Computed values

DFT (PBE) predicts that Ni2B (I4/mcm) has a formation energy of -0.29 eV/atom. In the lab, Ni2B (I4/mcm) shows a formation enthalpy of -63.8 kJ/mol (tetragonal, 298 K). r2SCAN meta-GGA predicts that o-Ni4B3 has a formation energy of -0.28 eV/atom. When it is measured, the formation enthalpy is -179.1 kJ/mol, or -0.2652 eV/atom (orthorhombic, 298 K). VASP (PBEsol with hybrid band edges) predicts that MoTe2 doped to 10^18.5 cm⁻³ with antimony and grown at 650 °C with the anion chemical potential a fraction 0 of the way from the anion-poor to the anion-rich limit has a log10 of the holes per cm³ of 17.32, an acceptor level of 0.216 eV and a supersaturation of -0.167 eV. DFT (PBE) predicts that the (11-20) surface of ThAg2 (P6/mmm) has a work function of 3.74 eV. vdW-DF-cx gives Cs2SbBr6 (Fm-3m, #225) a net magnetic moment of 0.00 μB/atom. r2SCAN meta-GGA gives ZrTiSi3Sb (Cmcm) a net magnetic moment of 0.00 μB/atom. r2SCAN meta-GGA predicts that PbTiO4 (P-42_1m, #113) has a calculated least direct gap of 1.42 eV. r2SCAN meta-GGA predicts that Y3Ni2In (Amm2) has a volume of 22.6 Å³/atom. r2SCAN meta-GGA predicts that HfCdB (P-3m1, #164) has a formation energy of -0.56 eV/atom. r2SCAN+rVV10 predicts that a (10-12) slab of PbCdI3 (P-31m, #162) has an ionization energy of 5.78 eV. VASP (RPBE) predicts that Os3Re/Os(0001), 400 °C, 100 Pa has a lowest exchange energy with the second layer of -0.43 eV, a barrier of O + H of 1.62 eV, a barrier of OH + H of 1.06 eV and a log10 of the cleaning time in seconds of 4.41. r2SCAN meta-GGA gives HfSnO4 (Pnc2, #30) a net magnetic moment of 0.00 μB/atom. HSE06 defect energies in mass action predicts that WSe2 doped to 10^19.8 cm⁻³ with niobium and grown at 600 °C with the anion chemical potential a fraction 0.1 of the way from the anion-poor to the anion-rich limit has a log10 of the holes per cm³ of 19.00 and a supersaturation of -0.286 eV. HSE06, with the vacuum from r2SCAN+rVV10 gives a (0001) slab of 1T-germanium diiodide an ionisation energy by HSE06 of 5.93 eV and an electron affinity by HSE06 at the most stable face of 3.43 eV. r2SCAN meta-GGA predicts that LaNiBi2 (P4/nmm, #129) has a formation energy of -0.62 eV/atom. Our DFT code (PBEsol) predicts that AlN: AlN with 2 O added and 3 N removed, in charge state +2, structure 45ce17 has an energy from the start of -0.43 eV. r2SCAN+rVV10 predicts that half-Heusler LuNiSb has a net magnetic moment of 0.00 μB/atom. r2SCAN meta-GGA gives UVO5F (C2/m, #12) a calculated band gap of 1.85 eV. PET-MAD (on structures that it relaxed, not DFT) predicts that a (001) slab of TaW3B4 (Amm2, #38) has a barrier to splitting gaseous H2O by a learned potential, which relaxed the structures of 0.13 eV and a barrier to splitting adsorbed H2O by a learned potential, which relaxed the structures of 0.94 eV. r2SCAN meta-GGA gives monoclinic lanthanum vanadate a formation energy of -3.28 eV/atom. r2SCAN meta-GGA predicts that c-indium(III) oxide has a net magnetic moment of 0.00 μB/atom. r2SCAN meta-GGA gives anatase titanium dioxide a formation energy of -3.34 eV/atom. As measured, it has a formation enthalpy of -218.1 kcal/mol (anatase, 298 K). r2SCAN+rVV10 gives chalcopyrite copper aluminum disulfide (I-42d, #122) a net magnetic moment of 0.00 μB/atom. r2SCAN meta-GGA predicts that NpOBr (P4/nmm, #129) has a largest atomic moment of 3.35 μB, a magnetisation of 0.00 T and a lead of parallel spins over the best other order of -1 meV per magnetic atom. Our DFT code (PBE) gives −2%-strained GaN heterostructure with two AlN monolayers and then four GaN/AlN monolayer pairs, a top layer of HfN and indium in plane 2 of the channel (remark: planes in order from the GaN) a sheet density of 16.9 10¹²/cm², a least buckling of a nitride plane of 0.61 Å, a depth of the electron gas of 3.74 Å and a subband splitting of 1.01 eV. r2SCAN meta-GGA predicts that LaBiUO6 (P3m1, #156) has a density of 8.84 g/cm³, an energy above competing phases of 3 meV/atom and a cohesive energy of 6.14 eV/atom. r2SCAN meta-GGA predicts that the m-HfO2 supercell with 1 extra Al, 1 missing Hf and 2 missing O (net charge +1, configuration 613417) has an energy from the start of -0.18 eV. r2SCAN+rVV10 predicts that half-Heusler titanium nickel tin has a volume of 17.0 Å³/atom. When it is measured, the volume is 17.44 Å³/atom (diffraction). DFT (PBE) predicts that CsPtSi (P4/nmm) has a volume of 37.8 Å³/atom. r2SCAN meta-GGA gives LaPt2Al2 (P4/nmm) a volume of 19.5 Å³/atom. Our DFT code (PBEsol) gives SiO2: α-quartz with 1 F and 2 H added, in charge state −1, structure eec4d7 an energy from the start of -0.43 eV. r2SCAN meta-GGA predicts that beta-molybdenum digermanide has a volume of 15.1 Å³/atom. Experimentally, MoGe2 (Pnma) has a volume of 15.65 Å³/atom (diffraction).